Measurements on CsBr (CsCl type, Pm-3m) find a band gap of 7.3 eV (mostly low-temperature values). With HSE06, we obtain for rocksalt CsBr (Fm-3m) a calculated smallest direct gap of 5.370 eV.

When InS (orthorhombic, Pnnm) is measured, the smallest direct gap is 2.58 eV (single crystal, 10 K, optical absorption). With r2SCAN+D3(BJ), we obtain for InS (P-6m2) a calculated smallest direct gap of 1.128 eV.

Calculations on CsSrF3 (Pm-3m) with PBEsol yield a calculated smallest direct gap of 6.285 eV.

With HSE06@PBE, we obtain for ordered AlAs$_{0.75}$Sb$_{0.25}$ (Cm) (+4.5% biaxial strain in the (010) plane) a calculated smallest direct gap of 0.975 eV.